Ru3Ga2Al (Cmmm), (010) surface, 19.0 Å film by r2SCAN+SOC -> work function 4.68 eV
Pd8Zn2Sb (C2/m), (110) surface, 11.6 Å film by r2SCAN -> surface energy 1.54 J/m2
Mn (P6/mmm) by HSE06 -> volume 10.2 Å³/atom; vs experiment: Mn (I-43m): volume = 12.21 Å³/atom (298 K, diffraction)
MgCu2SiTe3S (Pc) by PBEsol -> mean electron effective mass 0.15 m_e
AlNi (P3̄m1, #164), neutral vacant nickel site (next to 12 Ni), 54 atoms/cell by PBEsol -> density of states within about 0.4 eV of the Fermi level 1.013 states/eV per atom, spin polarisation near the Fermi level -24.42 %, net spin moment of the cell 6.643 μB, largest spin moment on one atom 0.504 μB
Al₆Cu₂Ru (P3̄m1, #164) by PET-MAD-S 1.6 (machine-learned potential) -> elastic constant C44 46.68 GPa, Poisson's ratio (Hill average) 0.299, longitudinal speed of sound in a polycrystal 6.188 km/s, transverse speed of sound in a polycrystal 3.313 km/s, elastic Debye temperature 435.1 K
CaS₂C₂O₆F₆ (R3̄, #148), sheet, 2-layer stack by LDA -> mean electron effective mass 0.73 m_e
BiInO₂ (P6₃/mmc, #194) by PET-OMat-S (machine-learned potential) -> volume 17.4 Å³/atom
Ag5In2Sn (Pmmm), neutral Ag vacancy (site 2 of 4), 32-atom cell by HSE12s (remark: doubtful: the k-mesh, or the interpolation on it, may be too coarse) -> density of states within about 0.4 eV of the Fermi level 0.291 states/eV per atom
PdSnSe3, Bi substituting for Se (next to 3 Pd) in a sheet, 1 in 12 by r2SCAN (remark: doubtful: the average over energy may be far from the value at the Fermi level itself, and can even change the other way) -> density of states within about 0.4 eV of the Fermi level 0.313 states/eV per atom
Ta3AsP2 (P-6m2), (11-20) surface, 8.3 Å film by r2SCAN -> mean distance to the nearest neighbour 2.498 Å, distance between the film's outermost nuclei 7.458 Å, shortest distance between two atoms 2.441 Å
orthorhombic AlYO₃, selenium dopant on an aluminum site, site fraction 1/8 by r2SCAN+rVV10 -> net spin moment of the cell 1 μB, largest spin moment on one atom 0.333 μB
Au₂MgCaBa (I4̄m2, #119), zinc dopant on a magnesium site, site fraction 1/5 by PBEsol -> density of states within about 0.4 eV of the Fermi level 0.612 states/eV per atom
Pd4Ag (R-3m), (10-11) surface, 9.5 Å film by r2SCAN+SOC -> density of states within about 0.2 eV of the Fermi level 1.580 states/eV per atom
BaBS3 (P1) by HSE06 -> lattice constant a 4.450 Å, lattice constant b 6.728 Å, lattice constant c 9.450 Å
In₂Pt₃ (P6₃/mmc, #194), nickel dopant on a platinum site, site fraction 1/24 by OFR2 -> density of states within about 0.4 eV of the Fermi level 0.243 states/eV per atom
Y₃MgN (R3̄c, #167) by PBEsol -> density of states within about 0.2 eV of the Fermi level 0.964 states/eV per atom
ordered Mg₀.₂₅Cd₀.₇₅Te (Pm, #6), neutral vacant cadmium site (site 1 of 3), 32 atoms/cell by PBEsol (remark: doubtful: the moment doesn't fit the electron count, so bands are partly filled on this k-mesh) -> net spin moment of the cell 1.053 μB, largest spin moment on one atom 0.131 μB
(110)-oriented AlAu surface (I4/mcm, #140), 12.3-Å-thick slab by PBEsol -> work function 4.42 eV
(101)-oriented Al₃CoRu₂ surface (P4/mmm, #123), 8.4-Å-thick slab by r2SCAN+SOC (remark: doubtful) -> density of states within about 0.2 eV of the Fermi level 0.578 states/eV per atom
Zn₃Co₂Sr (P6/mmm, #191), neutral vacant cobalt site, 36 atoms/cell by vdW-DF2 -> net spin moment of the cell 1.002 μB, largest spin moment on one atom 0.804 μB
(112̄0)-oriented AlWV surface (P3m1, #156), 4.3-Å-thick slab by r2SCAN -> work function 4.56 eV
RhNaF₆ (Fm3̄m, #225), oxygen dopant on a fluorine site, doped with 4.17% oxygen by PBEsol (remark: doubtful: the average over energy may be far from the value at the Fermi level itself, and can even change the other way) -> density of states within about 0.4 eV of the Fermi level 0.509 states/eV per atom
PbCsBr₃ (R3̄c, #167), gallium dopant on a lead site, site fraction 1/6 by SOGGA11 (remark: doubtful) -> substitution energy 2.00 eV
CoPt8 (I4/mmm), (110) surface, 11.7 Å film by GAM (remark: doubtful: it includes the strain energy of another functional's geometry) -> surface energy 1.61 J/m2
GaIn₃Sc₂N₆ (C2/m, #12), neutral vacant indium site (site 2 of 2), 36 atoms/cell by DD-PBE0 -> net spin moment of the cell 3 μB, largest spin moment on one atom 0.328 μB
(010)-oriented BiRhCa surface (Pnma, #62), 4.7-Å-thick slab by PET-OMat-S (machine-learned potential) -> surface energy 0.48 J/m2
ReTl₂Br₆ (C2/m, #12), sheet, 1L by HSE06 (remark: not the ground state) -> hole mass (harmonic mean over directions) 1.171 m_e, largest spin moment on one atom 2.626 μB
CoMn₄Ti₅ (P4/mmm, #123) by SevenNet-l3i5 (machine-learned potential) -> elastic constant C44 47.81 GPa, Poisson's ratio (Hill average) 0.383, longitudinal speed of sound in a polycrystal 6.766 km/s, transverse speed of sound in a polycrystal 2.950 km/s, elastic Debye temperature 420.4 K
(001)-oriented Zn₂AgLa surface (Pnma, #62), 15.3-Å-thick slab by r2SCAN+SOC -> density of states within about 0.2 eV of the Fermi level 0.725 states/eV per atom
(100)-oriented Ga₂BN₂P surface (Imm2, #44), 6.4-Å-thick slab by PBEsol+D3(BJ) -> calculated smallest direct gap 1.756 eV
Ni7Li5 (Pmm2) by r2SCAN -> density of states within about 0.4 eV of the Fermi level 0.781 states/eV per atom, spin polarisation near the Fermi level -55.49 %, largest spin moment on one atom 0.599 μB